Calculated properties

KGaSnSe4 (I222) by r2SCANh => ΔEf -0.87 eV atom⁻¹
triclinic tungsten(VI) oxytetrafluoride (WOF₄) (P-1) by LAK => ΔEf -2.90 eV atom⁻¹ [measured: WOF4 (C2/m): formation enthalpy = -1407 kJ/mol, or -2.43 eV/atom (298 K)]
KAl3(SO4)2(OH)6 (R-3m) by revPBE+D3 => incompressibility 62 GPa
monoclinic Tl₂Hg₃S₄ (C2/c) by optB88-vdW => computed min. direct gap 1.64 eV
1T-titanium(IV) selenide by vdW-DF-cx => rigidity modulus μ of the isotropic aggregate 28.7 GPa, polycrystalline elastic modulus E 69.9 GPa, effective isotropic Poisson ratio 0.217, elastic stiffness constant C11 117 GPa, elastic stiffness constant C12 26.2 GPa, elastic stiffness constant C13 17.6 GPa [measured: C11 = 120 GPa (trigonal, single crystal, inelastic neutron scattering), C12 = 42 GPa]
ilmenite cobalt metatitanate by PBE+U (remark: the highest polar mode's) => νTO(Γ) 653 cm⁻¹
tetragonal terbium(III) phosphate by RPBE => cell parameter a 7.097 Å, lattice constant c 6.113 Å [measured: a = 6.941, c = 6.07 Å (zircon)]
anatase titanium(IV) oxide (I4₁/amd) by optB86b-vdW (remark: without LO-TO splitting) => highest-frequency Γ mode without LO–TO splitting 612 cm⁻¹ [measured: highest zone-centre phonon = 639 cm⁻¹ (anatase, powder, Raman)]
hexagonal barium manganese trioxide (BaMnO₃) (P6₃mc) by PET-OMat, harmonic, on a structure that the potential relaxed and DFT didn't (remark: without LO-TO splitting) => highest-frequency Γ mode without LO–TO splitting 638 cm⁻¹ [measured: highest zone-centre phonon = 663 cm⁻¹ (polycrystal, 300 K, infrared reflectivity)]
BaLa2In2S7 (Pbam) by vdW-DF2 => cell parameter a 12.018 Å, lattice constant b 12.892 Å, lattice constant c 4.171 Å
A15 Mo₃Ga by optB88-vdW => volume per atom 15.3 Å³/atom [measured: volume = 15.06 Å³/atom (40 K, diffraction)]
Sr2Co2O5 (Ima2) by rVV10 => total magnetic moment per atom 0.13 μ_B/atom